DFT results

According to WC, FeSrO2 (P4/mmm) (ferromagnetic (100) planes stacked antiferromagnetically) has a largest local spin magnetic moment μ_spin of 2.844 μB and an energy relative to the ferromagnetically initialized state of 99.19 meV per Fe atom. Experiment gives FeSrO2 (P4/mmm) an ordered moment of 3.6 μB (for Fe, 10 K, neutron powder diffraction).